Simulation summary

Tl2Hg3S4 (C2/c) by B3LYP (remark: it relaxed far from the starting structure) → theoretical band gap 2.94 eV; vs measured: optical gap = 2.05 eV (at an unstated temperature)
SrGa2O4 (P21/c) by PBE+D3 (remark: of the electrons alone, at long wavelengths) → refractive index 1.85, birefringence 0.0454